First-principles data

Within r2SCAN, Sr4BeSi3B2O14 (space group P1) is found to have a shear modulus μ of 68 GPa and a Young's modulus of 173 GPa.

the (01-18) Hf2ZrB4N surface (space group R-3m) was studied in r2SCAN, where its surface energy σ equals 2.36 J/m².

LiMg3PtAg3 (space group R-3m) (spin-orbit: if heavy) was studied in Ziman's formula (on r²SCAN's electron-phonon coupling, with PBEsol's spin-orbit correction), where its relative increase in electron-phonon resistivity with temperature at 300 K in r²SCAN (spin-orbit correction included, if any) equals 0.348 % per K.

ordered TlSe0.5S0.5 (space group Fmmm) was studied in HSE06, with r²SCAN's spin-orbit correction, where its calculated energy gap of the photodiode's absorbing layer equals 0.67 eV.

the (110) ScZr4N4 surface (space group I4/m) was studied in r2SCAN, where its E_vac − EF equals 2.65 eV.

Within r²SCAN+rVV10, Ag2In2Te3S (space group C2) is found to have a formation energy of -0.37 eV per atom.

Within r2SCAN, MnGa2S4 (space group I-4) is found to have a V/N of 21.9 A^3/atom. Measurements on MnGa2S4 (C2/c) find a volume of 20.77 Å³/atom (diffraction).

Pt5Hf4SnS20 (space group C2/m) (gap: G0W0, wavelength: 1310, thickness: 500) was studied in r²SCAN+rVV10, where its calculated Kane energy EP of the lowest direct interband transition equals 0.02 eV.